Computed values

| Formula | Symmetry | Functional | Volume [Å³ per atom] | experiment |
|---|---|---|---|---|
| Sb2Se3 | C2/m | PBE+D3 | 28 | Sb2Se3 (Pnma): volume 27.09 Å³/atom (diffraction) |